Simulation summary

According to HISS, Ga1 In1 Se3 [P6₁] has a band gap calculated with HISS of 2.67 eV and a calculated HISS minimum direct gap minus fundamental gap of 0.00 eV.
According to HISS, chalcopyrite magnesium silicon arsenide [I-42d] has a band gap calculated with HISS of 2.07 eV and a calculated HISS minimum direct gap minus fundamental gap of 0.00 eV. In the lab, it shows a band gap of 1.83 eV.
According to HISS, Mg2SnSiP4 [I-4] has a band gap calculated with HISS of 2.61 eV and a calculated HISS minimum direct gap minus fundamental gap of 0.00 eV.
According to HISS, potassium strontium sulfate (K₂Sr(SO₄)₂) [C2] has a band gap calculated with HISS of 9.00 eV and a calculated HISS minimum direct gap minus fundamental gap of 0.00 eV.
According to HISS, Ga2 Si1 Te1 [I-42d] has a band gap calculated with HISS of 1.64 eV and a calculated HISS minimum direct gap minus fundamental gap of 0.12 eV.
According to HISS, rock-salt ZnO [Fm-3m] has a band gap calculated with HISS of 3.81 eV and a calculated HISS minimum direct gap minus fundamental gap of 1.30 eV. Experiment gives ZnO (phase not stated) a band gap of 3.37 eV (intrinsic ZnO).